First-principles data

According to GGA-PBEsol, FeMnB8 in P2/m has a volume of 7 Å³/atom. At the GGA-PBE level, W3TaO8 in P2/m shows a volume of 11 Å³/atom. According to MACE-MPA-0 (machine-learned potential), blue gold (AuIn2) (ε_biax = +1% in the (001) plane) has a volume of 25 Å³/atom. In the lab, unstrained AuIn2 (Fm-3m) shows a volume of 22.91 Å³/atom (diffraction). At the PET-OMat-S (machine-learned potential) level, Sc3InAlN5 in Imm2 (-0.75% biaxial strain in the (001) plane) shows a volume of 11 Å³/atom. At the LDA level, CoFe in R-3m, rhombohedral (remark: doubtful) shows a volume of 10 Å³/atom. In experiments on CoFe (Pm-3m), the volume is 11.66 Å³/atom (diffraction). According to EAM (force field), face-centered cubic Pt has a volume of 15 Å³/atom. Measurements on it find a volume of 15.08 Å³/atom (diffraction). At the WC level, Li2Br3 in R-3c, rhombohedral shows a volume of 23 Å³/atom. At the PBE+D3(BJ) level, InVP2Br2 in Pm, monoclinic shows a volume of 21 Å³/atom. According to LDA, Pb2SnTiO6 in P4/mmm, tetragonal (pressure: 9 GPa) has a volume of 12 Å³/atom. According to GGA-PBE, Na5CoSO2 in P4/mmm (-1% biaxial strain in the (001) plane) has a volume of 19 Å³/atom. In experiments on unstrained Na5CoSO2 (P4/mmm), the volume is 18.92 Å³/atom (diffraction). According to GGA-PBE, Ta2C in Fd-3m, cubic has a volume of 14 Å³/atom. In experiments on Ta2C (P-3m1), the volume is 13.77 Å³/atom (293 K, diffraction). At the GGA-PBE level, PdNi3Ge2Si2 in Pm, monoclinic shows a volume of 14 Å³/atom.